DFT results

Neutral V<sub>Pd</sub> (site 1 of 2) in trigonal RuIrPd (P3m1) (pure-element reservoirs, 54-atom supercell) was studied in r²SCAN, where its energy of formation equals 1.18 eV.

Within r²SCAN, the (110) face of zircon-type PrCrO<sub>4</sub> (t<sub>film</sub> = 5.1 Å) is found to have a maximum spin magnetic moment on a single atom of 1.927 μB.

hexagonal LaIr<sub>3</sub>Pt<sub>2</sub> (P6/mmm) was studied in HSE06, where its average DOS within approximately ±0.4 eV of the Fermi level equals 0.556 states/eV per atom.

Within PBEsol, the (11-20) face of rhombohedral TiTaNb<sub>2</sub>C<sub>3</sub> (R3m) (t<sub>film</sub> = 6.2 Å) is found to have a surface energy γ of 3.57 J/m².

Within mBEEF, triclinic HgZn<sub>6</sub>Te<sub>7</sub> (P1) is found to have a theoretical largest energy gap near the Fermi level of 1.195 eV and a theoretical gap between the highest occupied and lowest unoccupied levels of 1.195 eV.

Within GAM, Ba2Ga3Sn5 (P-4m2) is found to have an average DOS within approximately ±0.4 eV of the Fermi level of 0.492 states/eV per atom.

The (001) surface of ThPo2Br2 (C2/m) (13.5 Å film) was studied in PBEsol, where its average distance from each atom to its closest neighbor equals 2.950 angstrom, its film thickness measured between the outermost atomic centers equals 11.44 angstrom and its minimum nearest-neighbour distance equals 2.880 angstrom.

Within HSE06, the (110) face of orthorhombic SrCaHgP<sub>2</sub> (Cmc2<sub>1</sub>) (t<sub>film</sub> = 12.3 Å) is found to have a surface energy γ of 0.94 J/m².

hexagonal MoAl<sub>5</sub> (P6<sub>3</sub>22) was studied in HSE06, where its average DOS within approximately ±0.4 eV of the Fermi level equals 0.150 states/eV per atom.

Within PBEsol, monoclinic Nb<sub>4</sub>CoIr<sub>3</sub> (Pm) is found to have an average DOS within approximately ±0.4 eV of the Fermi level of 0.757 states/eV per atom.

Within HISS, a (100)-oriented film of HfZrMo (~8 Å thick, outermost Zr replaced by Nb) is found to have an average DOS within approximately ±0.2 eV of the Fermi level of 0.752 states/eV per atom.

Within mBEEF, neutral S<sub>Pb</sub> (site 3 of 4) in orthorhombic Pb<sub>4</sub>Sn<sub>3</sub>S<sub>7</sub> (Imm2) (pure-element reservoirs, 28-atom supercell) (remark: doubtful: it includes the strain energy of another functional's geometry) is found to have an energy of formation of 2.81 eV.

Within vdW-DF3-opt1, the (11-20) face of rhombohedral ZnHfN<sub>2</sub> (R-3m) (t<sub>film</sub> = 9.9 Å) (remark: doubtful: it includes the strain energy of another functional's geometry) is found to have a surface energy γ of 1.46 J/m².

In the lab, Rb2MnF5 (P4/mmm) shows an ordered moment of 3.3 μB (for Mn, give or take 0.1, by neutron diffraction, on a powder). tetragonal Rb<sub>2</sub>MnF<sub>5</sub> (P4/mmm) was studied in PBEsol, where its maximum spin magnetic moment on a single atom equals 3.279 μB.

Within HSE06, monoclinic Mn<sub>4</sub>FeNi<sub>5</sub> (C2/m) (remark: doubtful: it includes the strain energy of another functional's geometry) is found to have an enthalpy of formation of -0.30 eV/atom.

Within r²SCAN, a (001)-oriented film of Sr<sub>2</sub>NF (~13 Å thick, outermost F replaced by H) is found to have a conduction band minimum below the vacuum level of 1.10 eV.

Within HSE06, the (100) surface of Cu2InSn (Pmmn) (6.1 Å film) (remark: doubtful: it includes the strain energy of another functional's geometry) is found to have a surface energy γ of 0.87 J/m².

Neutral V<sub>Ge</sub> in tetragonal YRu<sub>2</sub>GeP (I4mm) (cell size N<sub>atoms</sub> = 25) was studied in MGGAC, where its average DOS within approximately ±0.4 eV of the Fermi level equals 0.539 states/eV per atom.

Pt<sub>Cd</sub> in tetragonal CdIn<sub>2</sub>O<sub>4</sub> (I4<sub>1</sub>/amd) (substitution level 1/4) was studied in HSE06 (remark: doubtful: the moment doesn't fit the electron count, so bands are partly filled on this k-mesh), where its theoretical largest energy gap near the Fermi level equals 1.350 eV, its theoretical gap between the highest occupied and lowest unoccupied levels equals 0.000 eV, its cell spin magnetic moment equals 2.5 μB and its maximum spin magnetic moment on a single atom equals 1.528 μB.

As measured, Rh (Fm-3m) has a volume of 13.75 Å³/atom (diffraction). Within r²SCAN, Rh (Fm-3m) is found to have a cell volume per atom of 13.8 Å³ per atom.

Within r2SCAN+rVV10, neutral V<sub>Ba</sub> in tetragonal BaFeRhP<sub>2</sub> (I-4m2) (cell size N<sub>atoms</sub> = 25) is found to have an average DOS within approximately ±0.4 eV of the Fermi level of 0.356 states/eV per atom.

Ge<sub>Al</sub> (site 6 of 7) in monoclinic ordered Ga<sub>0.125</sub>Al<sub>0.875</sub>P<sub>0.375</sub>As<sub>0.625</sub> (Pm) (substitution level 1/14) was studied in r2SCAN+D3(BJ)-ATM, where its ΔE<sub>sub</sub> equals 2.20 eV.

Within r2SCAN+D3(BJ), the (100) face of tetragonal Pd<sub>4</sub>Au<sub>3</sub>Sn (I4/mmm) (t<sub>film</sub> = 8.4 Å) (remark: doubtful: it includes the strain energy of another functional's geometry) is found to have a surface energy γ of 1.65 J/m².

orthorhombic NbMoCo<sub>5</sub>Al (Amm2) was studied in r2SCAN+rVV10, where its cell volume per atom equals 11.9 Å³ per atom.

Within HSE06, In<sub>B</sub> in low-pressure Mg<sub>3</sub>BN<sub>3</sub> (substitution level 1/8) is found to have a lattice parameter along the a axis of 3.527 angstrom, a c-axis length of 16.46 angstrom, a ⟨d⟩ from the doped site to its 2 NNs of 1.911 angstrom and a lattice volume change on a per-atom basis of 2.370 %.

In the lab, LaSO (Cmce) shows a volume of 19.43 Å³/atom (diffraction). Within PBEsol, orthorhombic LaSO (Cmce) is found to have a cell volume per atom of 18.9 Å³ per atom.

The (010) surface of TaNbMoP3 (Amm2) (9.8 Å film) was studied in HSE06 (remark: doubtful: the cells may differ in a second way, such as a distortion that only some of them made, so their differences needn't come from the stated change), where its WF equals 4.26 eV.

The (010) surface of Hf3Rh2PdGaAl2 (Amm2) (6.2 Å film) was studied in HSE06, where its average DOS within approximately ±0.2 eV of the Fermi level equals 0.765 states/eV per atom.

Neutral V<sub>N</sub> (site 1 of 3) in trigonal Hf<sub>5</sub>TiC<sub>3</sub>N<sub>3</sub> (P3m1) (cell size N<sub>atoms</sub> = 36) was studied in r²SCAN, where its average displacement of first-nearest-neighbor atoms away from the defect site equals 0.106 angstrom and its greatest distance moved by any host atom equals 0.162 angstrom.

rhombohedral Mg<sub>2</sub>Y<sub>3</sub>CrS<sub>8</sub> (R-3m) was studied in r²SCAN, where its lattice parameter along the a axis equals 7.758 angstrom and its c-axis length equals 18.71 angstrom.

The (010) face of monoclinic Ga<sub>3</sub>BNAs<sub>3</sub> (Cm) (t<sub>film</sub> = 3.7 Å) was studied in r2SCAN+rVV10 (remark: doubtful: it includes the strain energy of another functional's geometry), where its surface energy γ equals 0.36 J/m².

A sheet of InCrS3 (Cmc21) (1 layer) was studied in LDA, where its net spin moment equals 0.60 μB/atom.